Calculated properties

r²SCAN+rVV10 gives C20H10N2 (P-1, triclinic) (under 6 GPa pressure) a calculated energy gap of 0.64 eV.
HSE06 gives Zn2Cd2SSe2Te (Amm2, orthorhombic) a calculated energy gap of 1.35 eV.
PET-OMAD-S+D3(BJ) (machine-learned potential) gives zinc orthogermanate (R-3, rhombohedral) (ε_[0001] = -3%, uniaxial) a ΔE vs. the undeformed cell of 5.819 meV per atom and a uniaxial normal stress (compression negative) of -4.697 GPa.
Stillinger-Weber (force field) gives ZnHgSSe (P3m1, trigonal) ((10-10) biaxial strain, ε = -1.5%) (remark: without LO-TO splitting) a highest-frequency Γ mode without LO–TO splitting of 415 cm^-1.
PBEsol+D3(BJ) gives CaLi4P2 (R-3m) an average electron effective mass of 0.42 m0.
PBEsol predicts that Ta3W2 (C2/m, monoclinic) has a Debye characteristic temperature from elastic data of 272.1 K. Experimentally, Ta0.60W0.40 (alloy, A2 (bcc), Im-3m) has a Debye temperature of 291 K (calorimetric, low-temperature limit).
r2SCAN predicts that Ti6ZnGa (Pm-3, cubic) ((001) biaxial strain, ε = +3%) has a density of 5.224 g/cm^3, an average nearest-neighbour interatomic distance of 2.615 angstrom, a shortest center-to-vertex distance in the Zn coordination polyhedron of 2.804 angstrom, a maximum first-shell Zn–neighbour separation r_max of 2.901 angstrom and an out-of-plane strain ε⊥ for the (001) orientation of -1.520 %.
HSE06 predicts that TiMnAu6 (C2/m) has a ΔEf of -0.29 eV atom⁻¹.
r2SCAN predicts that Sc3Cu2Hg (P4/mmm, tetragonal) has a cell parameter a of 3.287 angstrom, a unit-cell parameter c of 10.23 angstrom, a density of 6.950 g/cm^3 and an average nearest-neighbour interatomic distance of 2.847 angstrom.
optPBE-vdW gives PtNi (Pmmn, orthorhombic) an average DOS within approximately ±0.2 eV of the Fermi level of 1.571 states/eV per atom, a spin polarization near the Fermi level of -62.66 %, a maximum site-projected spin moment of 0.751 μ_B, a magnetocrystalline anisotropy energy E_MCA (positive favors an easy axis) of 0.633 meV per atom, a volumetric magnetocrystalline anisotropy Kmc (positive for easy axis, negative for easy plane) of 7.410 MJ/m³ and an orbital magnetic moment μL of the most magnetic species of 0.029 μ_B. When Ni0.5Pt0.5 (alloy, Fm-3m) is measured, the ordered moment is 0.28 μB (for Ni, magnetic diffuse neutron scattering).
PET-OMat-S (machine-learned potential) predicts that Cr3PtAu4 (P2/m, monoclinic) (ε_[100] = +2.4%, uniaxial) (remark: doubtful: it relaxed to a cell whose proportions differ from the given one's by over 8%) has a ΔE vs. the undeformed cell of 3.476 meV per atom and a uniaxial normal stress (compression negative) of 2.981 GPa.
HSE06 gives CsRb2ReO4 (P-42_1m, tetragonal) (remark: doubtful: it includes the strain energy of another functional's geometry) a total energy with respect to the I-4-ordered phase of -2.934 meV per atom.
HSE06 gives ZnSnSCl2 (Cmcm, orthorhombic) (+1.6% strain along [001], no Poisson relaxation) a calculated energy gap of 3.08 eV.
r2SCAN predicts that Cd3HgS4 (Amm2) (+0.75% biaxial strain in the (010) plane) has a hole eff. mass (directional harmonic avg.) of 0.436 m0, a median energy of optical excitations of 5.523 eV, a ΔE vs. the undeformed cell of 0.643 meV per atom and a direction-averaged in-plane stress σip (positive for tension) of 0.582 GPa.
PBEsol gives IrAuCd2In2 (P4/mmm) (remark: without LO-TO splitting) a highest-frequency Γ mode without LO–TO splitting of 176 cm^-1.
r2SCAN gives Pt2Ni (Immm, orthorhombic) (AFM, alternating (110) planes) (remark: doubtful) an average DOS within approximately ±0.4 eV of the Fermi level of 1.297 states/eV per atom.